MACE-MPA-0+D3(BJ) (machine-learned potential) run on BiOS₂Sb in P4/nmm, no. 129 (remark: without LO-TO splitting) finished: top zone-centre optical mode = 511 1/cm
DFT-r2SCAN run on CmPt₂ in Fd3̄m, no. 227, at 6 GPa (remark: without LO-TO splitting) finished: top zone-centre optical mode = 236 1/cm
GFN1-xTB (tight binding) run on ordered Ge₀.₂Si₀.₈C in P3m1, no. 156 (remark: without LO-TO splitting) finished: top zone-centre optical mode = 772 1/cm
PET-OMAD-S+D3(BJ) (machine-learned potential) run on C₂H₇N₃O₂ in P1̄, no. 2 (remark: without LO-TO splitting) finished: top zone-centre optical mode = 3129 1/cm
PET-MAD-S 1.6 (machine-learned potential) run on BaCuTe2 in P4/nmm (remark: without LO-TO splitting) finished: top zone-centre optical mode = 188 1/cm
MACE-MPA-0 (machine-learned potential) run on GaN₃SiSn in Cc, no. 9 (remark: without LO-TO splitting) finished: top zone-centre optical mode = 773 1/cm
SevenNet-0 (machine-learned potential) run on Cu₃Ta in P6₃/mmc, no. 194 (remark: without LO-TO splitting) finished: top zone-centre optical mode = 208 1/cm
DFT-PBEsol run on SrCu3 in R-3m (remark: without LO-TO splitting) finished: top zone-centre optical mode = 238 1/cm
rVV10 run on C₂₆H₂₈N₄O₂ in P2₁/c, no. 14 (remark: without LO-TO splitting) finished: top zone-centre optical mode = 3133 1/cm
PET-OMat-S+D3(BJ) (machine-learned potential) run on CaMgRb₂Sb₂ in P4̄m2, no. 115 (remark: without LO-TO splitting) finished: top zone-centre optical mode = 221 1/cm
DFT-PBEsol run on AlCuF₄ in P4̄3m, no. 215 (remark: without LO-TO splitting) finished: top zone-centre optical mode = 744 1/cm
PET-OMat-S (machine-learned potential) run on AuHf₈Ru₃ in P4/mmm, no. 123 (remark: without LO-TO splitting) finished: top zone-centre optical mode = 175 1/cm
DFT-r2SCAN run on rock-salt chromium monocarbide, -3% biaxial strain in the (001) plane, other dimensions held (remark: doubtful; without LO-TO splitting) finished: top zone-centre optical mode = 567 1/cm
HISS run on Zr6CBi in R-3 (remark: without LO-TO splitting) finished: top zone-centre optical mode = 622 1/cm
DFT-PBEsol run on Ga₂O₂Sn₅Zr in Amm2, no. 38 (remark: without LO-TO splitting) finished: top zone-centre optical mode = 536 1/cm
DFT-PBEsol run on InIrY in C2/m, no. 12 (remark: without LO-TO splitting) finished: top zone-centre optical mode = 194 1/cm
SevenNet-0+D3(BJ) (machine-learned potential) run on ordered ZnAlSi₀.₅Ge₀.₅O₄F in C2, no. 5 (remark: without LO-TO splitting) finished: top zone-centre optical mode = 926 1/cm
SevenNet-l3i5 (machine-learned potential) run on Pd3Cd7 in Im-3m (remark: without LO-TO splitting) finished: top zone-centre optical mode = 188 1/cm
PET-OMat-S+D3(BJ) (machine-learned potential) run on Ag₂SiTe₄Zn in I4̄, no. 82 (remark: without LO-TO splitting) finished: top zone-centre optical mode = 336 1/cm
SevenNet-l3i5 (machine-learned potential) run on La2Sc6SbAs7 in Imm2 (remark: without LO-TO splitting) finished: top zone-centre optical mode = 256 1/cm
PET-OMat-S (machine-learned potential) run on Co₃Ga₂In₂ in R3̄m, no. 166 (remark: without LO-TO splitting) finished: top zone-centre optical mode = 243 1/cm
DFT-PBEsol run on AlNaSi in P4/nmm, no. 129, +2% biaxial strain in the (001) plane, other dimensions held (remark: without LO-TO splitting) finished: top zone-centre optical mode = 382 1/cm
N12 run on In₆K in Pm3̄m, no. 221 (remark: without LO-TO splitting) finished: top zone-centre optical mode = 229 1/cm
MACE-MPA-0 (machine-learned potential) run on Co₃CuNi₃ in Cm, no. 8 (remark: without LO-TO splitting) finished: top zone-centre optical mode = 260 1/cm
DFT-HSE06 run on Au₄NiY in F4̄3m, no. 216 (remark: without LO-TO splitting) finished: top zone-centre optical mode = 242 1/cm
MACE-MPA-0 (machine-learned potential) run on ZrPd3Ge2Si2 in Pm (remark: doubtful: it relaxed to a cell whose proportions differ from the given one's by over 8%; without LO-TO splitting) finished: top zone-centre optical mode = 325 1/cm
DFT-r2SCAN run on ReFeRhGe in F-43m (remark: doubtful; without LO-TO splitting) finished: top zone-centre optical mode = 198 1/cm
PET-MAD-S 1.6 (machine-learned potential) run on galena (lead sulphide), -0.5% biaxial strain in the (110) plane (remark: without LO-TO splitting) finished: top zone-centre optical mode = 80 1/cm; vs experiment: unstrained PbS (Fm-3m): highest zone-centre phonon 65 cm⁻¹ (at 300 K)
DFT-HSE06 run on AsRhZr in P4/nmm, no. 129 (remark: without LO-TO splitting) finished: top zone-centre optical mode = 254 1/cm
r²SCAN+D3(BJ) run on C6Al2Cl10N2S4 in P-1 (remark: without LO-TO splitting) finished: top zone-centre optical mode = 1536 1/cm
MACE-MPA-0 (machine-learned potential) run on O₄SbY in I4₁/amd, no. 141 (remark: without LO-TO splitting) finished: top zone-centre optical mode = 768 1/cm
PET-OMat-S (machine-learned potential) run on CoNi5 in P4/mmm (remark: without LO-TO splitting) finished: top zone-centre optical mode = 285 1/cm